First-principles data

crystal & space group & functional & remark & result & measured \\
\hline
YInSi2O7 & #5 & DFT-PBEsol & - & isotropic shear modulus μ (Hill approximation) 58.84 GPa; isotropic Young's modulus in the Voigt–Reuss–Hill (VRH) scheme 155.7 GPa; maximum zone-centre phonon frequency ω_max of the modelled cell 1064 cm⁻¹; enthalpy of mixing ΔH_mix from the C2/m end members Y2Si2O7 and In2Si2O7 5.560 meV per atom; Poisson's ratio νH in the Hill approximation 0.323; isotropic aggregate VP 7.072 km s⁻¹ & - \\
β-Mn2V2O7 & C2/m & DFT-PBE & not the ground state & isotropic shear modulus μ (Hill approximation) 34.64 GPa; isotropic Young's modulus in the Voigt–Reuss–Hill (VRH) scheme 93.20 GPa; maximum atom-resolved spin moment 3.827 Bohr magnetons; Poisson's ratio νH in the Hill approximation 0.345; isotropic aggregate VP 6.150 km s⁻¹; transverse elastic wave velocity in the polycrystal 2.990 km s⁻¹ & Mn2V2O7 (alpha, triclinic, P-1): ordered moment = 5.19 μB (single crystal, for Mn, 4 K, single-crystal neutron diffraction refinement) \\
Ga3Al3AsP5 & Cm & SevenNet-l3i5 (machine-learned potential) & - & isotropic shear modulus μ (Hill approximation) 39.06 GPa; isotropic Young's modulus in the Voigt–Reuss–Hill (VRH) scheme 100.3 GPa; maximum zone-centre phonon frequency ω_max of the modelled cell 403.2 cm⁻¹; enthalpy of mixing ΔH_mix from the P1 end members GaAlAs2 and GaAlP2 1.873 meV per atom; Poisson's ratio νH in the Hill approximation 0.284; Vickers hardness predicted by an empirical model 5.898 GPa & - \\
Co3RuSi8 & #221 & GFN1-xTB (tight binding) & - & isotropic shear modulus μ (Hill approximation) 21.10 GPa; isotropic Young's modulus in the Voigt–Reuss–Hill (VRH) scheme 60.57 GPa; c11 169.8 GPa; c12 150.2 GPa; c44 35.03 GPa; maximum zone-centre phonon frequency ω_max of the modelled cell 377.2 cm⁻¹ & - \\
TaNbRu2 & #123 & PET-OMat-S (machine-learned potential) & - & isotropic shear modulus μ (Hill approximation) 74.95 GPa; isotropic Young's modulus in the Voigt–Reuss–Hill (VRH) scheme 202.4 GPa; c11 355.4 GPa; c12 148.8 GPa; c13 177.4 GPa; c33 310.8 GPa & - \\
MgZnSnGeO6 & R3 & MACE-MPA-0 (machine-learned potential) & - & isotropic shear modulus μ (Hill approximation) 56.47 GPa; isotropic Young's modulus in the Voigt–Reuss–Hill (VRH) scheme 147.9 GPa; c11 269.8 GPa; c12 115.1 GPa; c13 56.80 GPa; c33 197.8 GPa & - \\
HfZr2CN2 & #44 & PET-MAD-S 1.6 (machine-learned potential) & - & isotropic shear modulus μ (Hill approximation) 153.6 GPa; isotropic Young's modulus in the Voigt–Reuss–Hill (VRH) scheme 369.8 GPa & - \\
Ca3MgSi2 & #224 & MACE-MPA-0+D3(BJ) (machine-learned potential) & - & isotropic shear modulus μ (Hill approximation) 22.96 GPa; isotropic Young's modulus in the Voigt–Reuss–Hill (VRH) scheme 58.63 GPa; maximum zone-centre phonon frequency ω_max of the modelled cell 251.9 cm⁻¹; enthalpy of mixing ΔH_mix from the Fm-3m end members Mg2Si and Ca2Si 30.21 meV per atom; Poisson's ratio νH in the Hill approximation 0.277; isotropic aggregate VP 6.025 km s⁻¹ & - \\
Ti2HfCN2 & #139 & PET-MAD-S 1.6 (machine-learned potential) & - & isotropic shear modulus μ (Hill approximation) 161.3 GPa; isotropic Young's modulus in the Voigt–Reuss–Hill (VRH) scheme 400.4 GPa; c11 452.1 GPa; c12 201.2 GPa; c13 107.8 GPa; c33 585.2 GPa & - \\
Ga5AsSb4 & #119 & PET-MAD-S 1.6 (machine-learned potential) & - & isotropic shear modulus μ (Hill approximation) 32.26 GPa; isotropic Young's modulus in the Voigt–Reuss–Hill (VRH) scheme 80.16 GPa; c11 100.2 GPa; c12 18.11 GPa; c13 37.03 GPa; c33 81.61 GPa & - \\
Hf2TiSi3C6 & #157 & SevenNet-0 (machine-learned potential) & - & isotropic shear modulus μ (Hill approximation) 66.55 GPa; isotropic Young's modulus in the Voigt–Reuss–Hill (VRH) scheme 179.0 GPa; maximum zone-centre phonon frequency ω_max of the modelled cell 760.6 cm⁻¹; enthalpy of mixing ΔH_mix from the P3m1 end members HfSiC2 and TiSiC2 -2.040 meV per atom; Poisson's ratio νH in the Hill approximation 0.345; isotropic aggregate VP 6.714 km s⁻¹ & - \\
In5Al3P3Sb5 & #6 & SevenNet-l3i5 (machine-learned potential) & - & isotropic shear modulus μ (Hill approximation) 20.03 GPa; isotropic Young's modulus in the Voigt–Reuss–Hill (VRH) scheme 52.68 GPa; maximum zone-centre phonon frequency ω_max of the modelled cell 378.7 cm⁻¹; Poisson's ratio νH in the Hill approximation 0.315; Vickers hardness predicted by an empirical model 3.025 GPa; isotropic aggregate VP 3.981 km s⁻¹ & - \\
SrCaSbI & P4/mmm & r²SCAN+D3(BJ) & - & isotropic shear modulus μ (Hill approximation) 20.66 GPa; isotropic Young's modulus in the Voigt–Reuss–Hill (VRH) scheme 50.94 GPa; c11 48.59 GPa; c12 25.18 GPa; c13 8.40 GPa; c33 113.6 GPa & - \\
Mg6AlB3S12 & Pm & PET-MAD-S 1.6 (machine-learned potential) & - & isotropic shear modulus μ (Hill approximation) 28.48 GPa; isotropic Young's modulus in the Voigt–Reuss–Hill (VRH) scheme 73.39 GPa; maximum zone-centre phonon frequency ω_max of the modelled cell 823.6 cm⁻¹; enthalpy of mixing ΔH_mix from the Pnnm end members Mg3B2S6 and Mg3Al2S6 9.831 meV per atom; Poisson's ratio νH in the Hill approximation 0.289; isotropic aggregate VP 6.390 km s⁻¹ & - \\
Y2ZnSe4 & #227 & PET-OMAD-S (machine-learned potential) & - & isotropic shear modulus μ (Hill approximation) 22.02 GPa; isotropic Young's modulus in the Voigt–Reuss–Hill (VRH) scheme 58.50 GPa; c11 81.94 GPa; c12 44.15 GPa; c44 24.39 GPa; Poisson's ratio νH in the Hill approximation 0.328 & - \\
Sn2SiGeO8 & #71 & rigid-ion Morse (force field) & - & isotropic shear modulus μ (Hill approximation) 129.4 GPa; isotropic Young's modulus in the Voigt–Reuss–Hill (VRH) scheme 331.8 GPa; maximum zone-centre phonon frequency ω_max of the modelled cell 939.5 cm⁻¹; enthalpy of mixing ΔH_mix from the Cmmm end members SnGeO4 and SnSiO4 7.380 meV per atom & - \\
PdNiAlBi & #31 & PET-OMat-S (machine-learned potential) & - & isotropic shear modulus μ (Hill approximation) 29.11 GPa; isotropic Young's modulus in the Voigt–Reuss–Hill (VRH) scheme 79.81 GPa; Poisson's ratio νH in the Hill approximation 0.371; isotropic aggregate VP 3.857 km s⁻¹; transverse elastic wave velocity in the polycrystal 1.747 km s⁻¹; Debye temperature from elastic wave velocities 226.0 K & - \\
CsRbPtI6 & #216 & PET-MAD-S 1.6 (machine-learned potential) & - & isotropic shear modulus μ (Hill approximation) 6.17 GPa; isotropic Young's modulus in the Voigt–Reuss–Hill (VRH) scheme 15.39 GPa; maximum zone-centre phonon frequency ω_max of the modelled cell 180.0 cm⁻¹; enthalpy of mixing ΔH_mix from the Fm-3m end members Rb2PtI6 and Cs2PtI6 0.717 meV per atom; Poisson's ratio νH in the Hill approximation 0.246; isotropic aggregate VP 1.872 km s⁻¹ & - \\
silver gallium telluride & #122 & SevenNet-l3i5 (machine-learned potential) & - & isotropic shear modulus μ (Hill approximation) 12.82 GPa; isotropic Young's modulus in the Voigt–Reuss–Hill (VRH) scheme 34.58 GPa; c11 49.99 GPa; c12 32.32 GPa; c13 32.89 GPa; c33 47.51 GPa & - \\
B1 strontium telluride & - & DFT-PBEsol & - & isotropic shear modulus μ (Hill approximation) 21.80 GPa; isotropic Young's modulus in the Voigt–Reuss–Hill (VRH) scheme 54.34 GPa; c11 86.43 GPa; c12 10.37 GPa; c44 14.75 GPa; Poisson's ratio νH in the Hill approximation 0.246 & - \\
SnPt3S8 & #164 & PET-OMat-S+D3(BJ) (machine-learned potential) & - & isotropic shear modulus μ (Hill approximation) 39.54 GPa; isotropic Young's modulus in the Voigt–Reuss–Hill (VRH) scheme 96.76 GPa; c11 186.5 GPa; c12 53.51 GPa; c13 30.20 GPa; c33 47.43 GPa & - \\
CoNi3H4 & #221 & PET-OMat-S (machine-learned potential) & - & isotropic shear modulus μ (Hill approximation) 58.46 GPa; isotropic Young's modulus in the Voigt–Reuss–Hill (VRH) scheme 160.6 GPa; maximum zone-centre phonon frequency ω_max of the modelled cell 641.9 cm⁻¹; enthalpy of mixing ΔH_mix from the Fm-3m end members NiH and CoH 24.75 meV per atom; Poisson's ratio νH in the Hill approximation 0.373; isotropic aggregate VP 6.098 km s⁻¹ & - \\
spinel cadmium indate & #227 & DFT-PBEsol & - & isotropic shear modulus μ (Hill approximation) 41.96 GPa; isotropic Young's modulus in the Voigt–Reuss–Hill (VRH) scheme 114.2 GPa; c11 171.1 GPa; c12 118.8 GPa; c44 57.67 GPa; Poisson's ratio νH in the Hill approximation 0.360 & - \\
Si9C & #44 & Tersoff (force field) & - & isotropic shear modulus μ (Hill approximation) 58.54 GPa; isotropic Young's modulus in the Voigt–Reuss–Hill (VRH) scheme 149.1 GPa & - \\